Benchmark for C4H15N9O12 (P-1)

### Volume
| source | value | notes |
|---|---|---|
| r2SCAN+rVV10 | 8.48 Å³/atom | calculated |
| measured | 8.87 Å³/atom | 173 K, diffraction |